MS1 run on Ba2CaZn3O3S3 (space group R3), -4.5% biaxial strain in the (0001) plane, other dimensions held finished: calculated Eg = 3.45 eV
LAK run on AlBN2 (space group R3m) finished: calculated Eg = 3.95 eV
DFT (r2SCAN) run on AlGa3In2P6 (space group P-4m2), on the lattice of In2Ga3AlAs6 finished: calculated Eg = 1.02 eV
WC run on AgAsF6Rb2 (space group Fm-3m), on the lattice of Rb2NaAsF6 finished: calculated Eg = 2.07 eV
hybrid DFT (HSE06) run on Al3As5In3Sb (space group Cm) finished: calculated Eg = 0.70 eV
r2SCAN+D3(BJ) run on SeTa2Te3 (space group P-3m1) finished: calculated Eg = 0.00 eV
DFT (r2SCAN) run on Ca2NaOSb (space group P4/mmm), on the lattice of NaCa2AsO finished: calculated Eg = 0.75 eV
hybrid DFT (HSE06) run on Cd2InN (space group R-3m) finished: calculated Eg = 0.00 eV
HSEsol run on rutile-type ZrO2 (space group P42/mnm), at 6 GPa finished: calculated Eg = 5.31 eV [experiment: ZrO2 (phase not stated) at ambient pressure: band gap 5.8 eV]
hybrid DFT (HSE06) run on stannite Cu2GeSe4Zn (space group I-42m), -1.2% uniaxial strain along [100] finished: calculated Eg = 0.87 eV [experiment: unstrained Cu2GeSe4Zn (I-4): band gap 1.38 eV (powder, diffuse reflectance)]
r2SCAN+rVV10 run on rhombohedral KNbO3 (space group R3m), +4.5% uniaxial strain along [11-20] finished: calculated Eg = 2.73 eV
TM run on NaCl-type BrNa, +2.25% shear strain between [110] and [001] finished: calculated Eg = 4.50 eV [experiment: unstrained BrNa (NaCl structure, Fm-3m): band gap 7.5 eV (approximate value)]